How well do first-principles methods describe Y6WO12 (R-3)?

Volume. Calculations give 13.5 Å³/atom with DFT (r2SCAN), 13.12 Å³/atom with HSEsol, 13.7 Å³/atom with DFT (PBE), 13.27 Å³/atom with PET-OMAD-S (machine-learned potential), 13.43 Å³/atom with hybrid DFT (HSE06), 13.27 Å³/atom with DFT (PBEsol), 13.39 Å³/atom with r2SCAN+D3(BJ), 13.39 Å³/atom with r2SCAN+rVV10, 13.34 Å³/atom with HISS, 14.38 Å³/atom with vdW-DF2, 14.01 Å³/atom with MACE-MPA-0 (machine-learned potential), 13.5 Å³/atom with PET-MAD-S 1.6 (machine-learned potential) and 13.89 Å³/atom with BEEF-vdW. Measurements give 13.45 Å³/atom (diffraction) and 13.48 Å³/atom (diffraction).

Formation energy. Calculations give -3.456 eV/atom with hybrid DFT (HSE06), -3.434 eV/atom with BEEF-vdW, -3.465 eV/atom with DFT (PBEsol), -3.679 eV/atom with r2SCAN+D3(BJ), -3.342 eV/atom with DFT (PBE), -3.681 eV/atom with r2SCAN+rVV10, -3.627 eV/atom with DFT (r2SCAN), -3.776 eV/atom with vdW-DF2 and -3.55 eV/atom with HSEsol. In the lab it is -6694 kJ/mol, or -3.6515 eV/atom (formation enthalpy).

Lattice constant a. Calculations give 9.811 Å with DFT (PBE), 9.769 Å with DFT (r2SCAN) and 9.743 Å with hybrid DFT (HSE06). Measurements give 9.755 Å (powder X-ray diffraction), 9.751 Å (diffraction) and 9.751 Å (diffraction).

Lattice constant c. Calculations give 9.37 Å with DFT (PBE), 9.31 Å with hybrid DFT (HSE06) and 9.328 Å with DFT (r2SCAN). Measurements give 9.309 Å (diffraction), 9.332 Å (diffraction) and 9.313 Å (powder X-ray diffraction).